When BaMn2Sb2 [I4/mmm] is calculated with DFT-PBEsol, the maximum spin magnetic moment on a single atom is 3.509 Bohr magnetons. As measured, BaMn2Sb2 (I4/mmm) has an ordered moment of 3.83 μB (tetragonal ThCr2Si2-type, single crystal, for Mn, 6 K, single-crystal neutron diffraction).

We ran DFT-PBEsol on indium on the zinc site in kesterite-type copper zinc silicon selenide (site fraction 1/4) and found that its calculated largest eigenvalue gap in the neighborhood of the Fermi level is 0.393 eV and its calculated HOMO-LUMO energy gap ΔEHL is 0.000 eV. Experimentally, undoped Cu2ZnSiSe4 (orthorhombic, wurtzite-derived, Pmn21) has a band gap of 2.2 eV.